We ran optB88-vdW on Zn2Pb4Se3Te3 (space group No. 12) and found that its calculated smallest valence-to-conduction band gap at the same k-point is 0.769 eV.
We ran B1WC on BaSb3 (space group No. 14) and found that its calculated smallest valence-to-conduction band gap at the same k-point is 1.298 eV.
When defect chalcopyrite CdAl2Se4 (space group I-4) (+1.6% biaxial strain in the (001) plane, other dimensions held) is calculated with HSE06@PBE, the calculated smallest valence-to-conduction band gap at the same k-point is 2.831 eV. As measured, CdAl2Se4 (I-4) has an optical gap of 2.95 eV (assuming a direct transition, at room temperature, by optical transmittance and reflectance, on a single crystal).
When C9Fe3O9Te2 (space group No. 2) (at 0.5 GPa) is calculated with LDA, the calculated smallest valence-to-conduction band gap at the same k-point is 1.860 eV.
We ran HSE06 on HfSnPt2S8 (space group P2/m) (-1% biaxial strain in the (001) plane) and found that its calculated smallest valence-to-conduction band gap at the same k-point is 1.623 eV.
When ZnCN2 (space group R-3m) (-1% uniaxial strain along [1-100]) is calculated with r²SCAN+rVV10, the calculated smallest valence-to-conduction band gap at the same k-point is 3.745 eV.
When Sr4CaO5 (space group No. 12) is calculated with HSE06, the calculated smallest valence-to-conduction band gap at the same k-point is 4.992 eV.
We ran HSE06 on InPd2Ti2Sb (space group No. 40) (at 2.5 GPa) and found that its calculated smallest valence-to-conduction band gap at the same k-point is 0.758 eV.
We ran GW (G0W0 from r²SCAN) on SeO2 (space group No. 135) and found that its calculated smallest valence-to-conduction band gap at the same k-point is 5.681 eV and its 50th-percentile optical transition energy is 9.002 eV.
We ran r²SCAN on Cu4NiU (space group No. 216) and found that its calculated smallest valence-to-conduction band gap at the same k-point is 0.353 eV.
When C5H3ClN2O2 (space group No. 1) (at 2 GPa) is calculated with HSE06+D3(BJ), the calculated smallest valence-to-conduction band gap at the same k-point is 3.698 eV.
When RbCsBr2F4 (space group No. 166) is calculated with HSE06, the calculated smallest valence-to-conduction band gap at the same k-point is 5.153 eV, the C11 is 11.77 GPa, the C12 is 14.05 GPa, the C13 is 13.46 GPa, the C33 is 48.58 GPa and the C44 is 7.20 GPa.
When CsCN (space group Pmmn) is calculated with LDA, the calculated smallest valence-to-conduction band gap at the same k-point is 4.903 eV.
We ran HSE06 on AlGa4P2As3 (space group No. 44) (+2.4% biaxial strain in the (010) plane, other dimensions held) and found that its calculated smallest valence-to-conduction band gap at the same k-point is 1.619 eV and its 50th-percentile optical transition energy is 4.961 eV.
We ran LDA on Ga3AlN4 (space group P3m1) and found that its calculated smallest valence-to-conduction band gap at the same k-point is 2.434 eV. In the lab, Ga3AlN4 (alloy, P63mc) shows a band gap of 3.95 eV (film, 106 nm, 300 K, spectroscopic ellipsometry).
We ran HSE06 on CrMg3O6 (space group No. 146) and found that its calculated smallest valence-to-conduction band gap at the same k-point is 2.038 eV and its 50th-percentile optical transition energy is 3.581 eV.